Task: estimate the PBEsol result for MnRuFeAl (R3m).
Answer: largest local magnetic moment (spin contribution) 2.310 μB

Task: estimate the PBEsol result for a substitutional chromium dopant (Cr_Co) in hcp Co (P6_3/mmc) (substitution level 1/36) (remark: doubtful).
Answer: N(E) within ~0.4 eV of EF 1.000 states/eV per atom, spin polarization P close to the Fermi level -40.53 %, total spin magnetic moment of the cell 51.19 μB and largest local magnetic moment (spin contribution) 1.833 μB

Q: What does PBEsol+DMFT give for the Co4Zn (101) surface (I4/m) (8.9 Å thick film)?
A: The computed VBM–CBM gap is 0.00 eV.

Q: What does r2SCAN+rVV10 give for the NaCdAs (010) surface (Pnma) (8.9 Å thick film)?
A: The ionization energy is 4.05 eV.

Q: What does r2SCAN+SOC give for Li substituting for Au (next to 5 Au, 4 Ca and 1 Sc) in CaScAu4 (P4/mmm) (1 in 16)?
A: The N(E) within ~0.4 eV of EF is 0.450 states/eV per atom.

Q: What does PBEsol give for RbK3ZnP2 (R3m)?
A: The computed VBM–CBM gap is 0.90 eV.

Task: estimate the PBEsol result for Cu4Cd2Si2Te3Se5 (Cm).
Answer: ΔEf -0.18 eV per atom

Q: What does PBEsol give for a neutral cadmium self-interstitial (Cd_i) in Cd7HgS6Te2 (P3m1) (supercell size: 48 atoms, reference: pure elements)?
A: The formation energy E_f is 1.54 eV.

Task: estimate the PBEsol result for the Pb2HgO2Cl2 (110) surface (C2/m) (11.0 Å thick film).
Answer: surface energy σ 0.35 J/m^2

Task: estimate the r²SCAN result for substitutional silver on the cadmium site (Ag_Cd) in Cd2Sn2AsSb3 (C2) (substitution level 1/8).
Answer: energy of substitution 0.88 eV

Task: estimate the PBEsol result for Ru4Rh (P-3m1).
Answer: N(E) within ~0.2 eV of EF 0.875 states/eV per atom

Task: estimate the PBEsol result for Mo2Rh4CoNi (Ima2).
Answer: N(E) within ~0.4 eV of EF 0.858 states/eV per atom, spin polarization P close to the Fermi level -2.17 %, largest local magnetic moment (spin contribution) 0.527 μB and ΔH_mix relative to MoRh2Co (Amm2) and MoRh2Ni (Amm2) 2.349 meV atom⁻¹

Task: estimate the r²SCAN result for the MnFeGa (110) surface (I4mm) (7.3 Å thick film).
Answer: N(E) within ~0.2 eV of EF 0.417 states/eV per atom, spin polarization P close to the Fermi level -13.91 % and largest local magnetic moment (spin contribution) 4.139 μB

Task: estimate the HSE06 result for Bi substituting for Hg in cinnabar-type HgSe (P3221) (1 in 12) (remark: doubtful: it includes the strain energy of another functional's geometry).
Answer: energy of substitution 0.98 eV

Q: What does MS0 give for a (100) slab of TaAsO5 (with a thickness of about 10 Å, orientation given in the ordered crystal's own axes)?
A: The computed VBM–CBM gap is 2.60 eV.

Task: estimate the TM result for the RhPtCu4 (110) surface (P4/mmm) (5.7 Å thick film).
Answer: work function Φ 5.07 eV

Q: What does PBEsol give for Sc3Se (P1) (remark: doubtful: it relaxed to a cell whose proportions differ from the given one's by over 8%)?
A: The N(E) within ~0.4 eV of EF is 1.191 states/eV per atom.

Q: What does SCAN+rVV10 give for neutral antisite germanium on the nickel sublattice (Ge_Ni) (13-fold site) in Ni2Ge (P-62m) (supercell of 27 atoms, under germanium-rich conditions) (remark: doubtful: it includes the strain energy of another functional's geometry)?
A: The formation energy E_f is 0.55 eV.

Q: What does HSE06 give for the ZrIrGa2 (110) surface (Cmcm) (7.7 Å thick film)?
A: The N(E) within ~0.2 eV of EF is 0.379 states/eV per atom.

Q: What does PBEsol give for a neutral Y vacancy (next to 6 Al and 1 Pt) in Y4PtAl3 (Pmm2) (32-atom cell, from the pure elements)?
A: The formation energy E_f is 2.74 eV.

Q: What does rVV10 give for a neutral S-on-Sn antisite (site 1 of 4) in Sn4S7Te (Pm) (24-atom cell)?
A: The N(E) within ~0.4 eV of EF is 0.200 states/eV per atom.

Task: estimate the SCAN result for the CaO2 (100) surface (Pna2_1) (14.0 Å thick film).
Answer: ionization energy 4.30 eV

Task: estimate the PBEsol result for the LaGa3 (010) surface (C2/m) (10.6 Å thick film).
Answer: work function Φ 3.79 eV

Task: estimate the r2SCAN+SOC result for a neutral silver vacancy (V_Ag) (site 4 of 5) in Au5Ag7 (Pmm2) (supercell of 36 atoms, under silver-rich conditions) (remark: doubtful: it includes the strain energy of another functional's geometry).
Answer: formation energy E_f 0.88 eV

Task: estimate the PBEsol result for Pb substituting for Y in Y2AsSb (R-3m) (1 in 14).
Answer: energy of substitution 3.65 eV

Q: What does LDA give for substitutional bismuth on the tellurium site (Bi_Te) (next to 6 Li and 3 Na) in NaLiTe (P-62m) (doped with 11.1% bismuth) (remark: doubtful)?
A: The total spin magnetic moment of the cell is 0.396 μB and the largest local magnetic moment (spin contribution) is 0.174 μB.

Task: estimate the BEEF-vdW result for an atomically thin sheet of SnTiNb2S8 (C2) (layer count 2) (remark: doubtful: so small a gap may close between the k-points).
Answer: computed VBM–CBM gap 0.06 eV

Q: What does HSE06 give for the Rh2Ga2Ge (10-10) surface (P-3m1) (3.6 Å thick film)?
A: The N(E) within ~0.2 eV of EF is 0.535 states/eV per atom.

Q: What does r²SCAN give for substitutional niobium on the tungsten site (Nb_W) (6-fold site) in a sheet of WSTe (substitution level 1/12) (remark: doubtful)?
A: The work function Φ is 5.14 eV.

Q: What does LDA give for BaCu4P2 (C2/m)?
A: The ΔEf is -0.43 eV per atom.

Task: estimate the mBEEF result for the FrKI2 (11-20) surface (R-3m) (13.0 Å thick film).
Answer: conduction band minimum below the vacuum level 1.66 eV

Q: What does r²SCAN give for TbCuSb2 (P4/nmm)?
A: The N(E) within ~0.2 eV of EF is 0.379 states/eV per atom, the spin polarization P close to the Fermi level is -19.55 % and the largest local magnetic moment (spin contribution) is 5.782 μB.
When it is measured, the ordered moment is 7.8 μB (for Tb, at 1.4 K, by neutron diffraction, on a powder).